GeSnC$_{2}$ (space group R3m) / r2SCAN+rVV10 / density of states within about 0.2 eV of the Fermi level: 0.152 states/eV per atom / mean Fermi velocity: 3.993 10⁵ m/s
HfTi$_{3}$ (space group P4/mmm), [110]–[001] shear strain: +6.75% / BLYP / density of states within about 0.2 eV of the Fermi level: 1.847 states/eV per atom / energy relative to the unstrained cell: 13.33 meV/atom / shear stress: 3.268 GPa
Zr$_{2}$CS MAX phase / PBEsol / density of states within about 0.2 eV of the Fermi level: 0.193 states/eV per atom
rocksalt YAs, under uniaxial strain of -2.25% in the [001] direction / rSCAN / density of states within about 0.2 eV of the Fermi level: 0.084 states/eV per atom / energy relative to the unstrained cell: 7.772 meV/atom / uniaxial stress, positive in tension: -4.669 GPa
Li$_{4}$SnSiP$_{4}$ (space group Amm2), under 12 GPa pressure / LDA / density of states within about 0.2 eV of the Fermi level: 0.178 states/eV per atom
cubic SrRuO$_{3}$ / PBE (remark: not the ground state; doubtful) / density of states within about 0.2 eV of the Fermi level: 0.408 states/eV per atom / spin polarisation near the Fermi level: -9.09 % / largest spin moment on one atom: 1.430 μB [experimental value: SrRuO3 (Pnma): ordered moment = 1.4 μB (for Ru, neutron powder diffraction)]
Hf3Zr (space group Pmm2) / r2SCAN+SOC / density of states within about 0.2 eV of the Fermi level: 0.696 states/eV per atom / mean Fermi velocity: 3.759 10⁵ m/s
AuInSeTe (space group R3m) / PBE / density of states within about 0.2 eV of the Fermi level: 0.237 states/eV per atom / mean Fermi velocity: 4.250 10⁵ m/s